First-principles data

1. tetragonal Ba2 In7 Sn1 (P-4m2): PET-OMat-S (machine-learned potential) compression modulus 34 GPa
2. monoclinic O8 P2 Rb1 Ta1 (C2/m), +1.5% uniaxial strain along [001]: DFT-r2SCAN mean atomic volume 16.0 Å^3/atom
3. Nb3Ni4 (I4/mmm), +1.5% biaxial strain in the (110) plane, other dimensions held: DFT-r2SCAN mean nearest-neighbour distance 2.589 angstrom, shortest Nb–X distance (X in the first shell) 2.586 angstrom, longest Nb–neighbour distance in the first coordination sphere 3.198 angstrom
4. trigonal Nb1 Se6 Sn3 Te2 (P3m1): r²SCAN+D3(BJ) theoretical density 6.339 g/cm³, mean nearest-neighbour distance 2.768 angstrom, length of lattice vector a 3.700 angstrom, c-axis lattice parameter 26.03 angstrom, average nearest-neighbor distance at the 6-coordinate Sn site 2.912 angstrom
5. MnScSb2 (P-3m1): DFT-r2SCAN mean atomic volume 23.7 Å^3/atom
6. orthorhombic Cd5 Hg6 Se4 Te8 Zn1 (Fmm2): Stillinger-Weber (force field) mean atomic volume 31.2 Å^3/atom
7. MgLa2 (I4/mmm), at 4.5 GPa: DFT-HSE06 theoretical bandgap 0.00 eV
8. rhombohedral As2 Cs3 In3 (R-3m), on the lattice of Cs3Li3As2: DFT-r2SCAN near-Fermi-level density of states (DOS, window half-width ≈ 0.2 eV) 0.985 states/eV per atom
9. rhombohedral Ge1 Ru4 Si3 (R3), +2.4% uniaxial strain along [1-100], other dimensions held: MACE-MPA-0 (machine-learned potential) strain energy per atom 7.786 meV atom⁻¹, uniaxial stress (tension positive) 7.284 GPa
10. Pb4Zn3Se7 (R3m), at 4 GPa: DFT-PBEsol volume strain ε_V -5.471 %
11. orthorhombic Al1 Fe5 Ni6 (Immm): DFT-r2SCAN net spin moment 1.50 μ_B/atom
12. Zr4Ti2MoBi (Amm2): DFT-PBEsol softest optical mode frequency at q = 0 (negative if unstable) 60.26 cm^-1
13. hexagonal K1 P1 Zn1 (P-6m2): PET-MAD-S 1.6 (machine-learned potential) compression modulus 44 GPa
14. HgZn5S4Te2 (R3): DFT-HSE06 theoretical bandgap 1.63 eV
15. triclinic Ag1 C2 F6 O6 S2 (P-1): rev-vdW-DF2 near-Fermi-level density of states (DOS, window half-width ≈ 0.4 eV) 0.147 states/eV per atom
16. triclinic C34H30N4S2 (P-1), at 4 GPa: revM06 (remark: doubtful) theoretical bandgap 1.28 eV
17. NpSb (P4/mmm): DFT-PBEsol mean atomic volume 24.1 Å^3/atom; vs experimental value: NpSb (Fm-3m): volume = 30.58 Å³/atom (diffraction)
18. monoclinic Co1 Hf2 Ni1 Si4 (Pm): DFT-HSE06 mean atomic volume 13.8 Å^3/atom
19. Al2SSe2 (Cc): DFT-PBEsol (remark: without LO-TO splitting) ω_max(Γ) 483 cm^-1
20. monoclinic Ge2 La1 Mo2 O16 Y3 (C2), +3% biaxial strain in the (010) plane: DFT-PBEsol mean atomic volume 12.5 Å^3/atom
21. tetragonal Cu4 Ti3 (I4/mmm), +1.2% biaxial strain in the (001) plane: EAM (force field) strain energy per atom 0.852 meV atom⁻¹, direction-averaged in-plane stress σ_ip (positive for tension) 0.856 GPa
22. BeCu2GeS4 (I-4), -0.5% biaxial strain in the (001) plane: HSE12s theoretical min. direct gap 2.767 eV, median energy of optical transitions 7.098 eV
23. tetragonal S (I4/mmm): DFT-r2SCAN near-Fermi-level density of states (DOS, window half-width ≈ 0.2 eV) 0.315 states/eV per atom, average Fermi velocity 9.129 10⁵ m/s
24. Gd3In5O12 (Ia-3d): HSE12s largest local magnetic moment (spin contribution) 6.981 Bohr magnetons
25. Hf3TiSe5Te3 (P3m1), +2.4% uniaxial strain along [1-100]: DFT (LDA) near-Fermi-level density of states (DOS, window half-width ≈ 0.4 eV) 0.310 states/eV per atom
26. ZnGaSnBi3 (Imm2): DFT-r2SCAN mean atomic volume 33.9 Å^3/atom
27. tetragonal Ni5 Pd1 Pt1 Ru1 (P4/mmm): PET-OMat-S (machine-learned potential) single-crystal elastic constant C44 114.4 GPa, Poisson's ratio ν_H in the Hill approximation 0.310, longitudinal wave velocity of the polycrystalline aggregate 5.075 km s⁻¹, polycrystalline transverse sound velocity 2.665 km s⁻¹, Debye temperature derived from elastic moduli 383.0 K
28. hexagonal Hf2 Mo1 Se4 Te2 (P-6m2), on the lattice of W2MoSe4Te2: r²SCAN+rVV10 near-Fermi-level density of states (DOS, window half-width ≈ 0.2 eV) 0.248 states/eV per atom
29. trigonal Cs1 F6 Ga1 Hg1 (P312): DFT-PBEsol (remark: doubtful: two programs disagree under PBEsol) direction-averaged hole mass m_h (harmonic mean) 8.669 m_e
30. orthorhombic Cd1 Mg1 O4 Zn2 (Pmm2): DFT-HSE06 mean atomic volume 12.9 Å^3/atom
31. monoclinic Ag8 Al3 Ga3 (Pm), Pm order with 58% unlike pairs: DFT-HSE06 (remark: doubtful: it includes the strain energy of another functional's geometry) relative energy taking the Pm atomic ordering with 67% unlike-species pairs as zero -1.350 meV atom⁻¹
32. monoclinic B2 C2 La3 N2 (C2/m): DFT (LDA) (remark: doubtful: it includes the strain energy of another functional's geometry) enthalpy of formation -0.85 eV per atom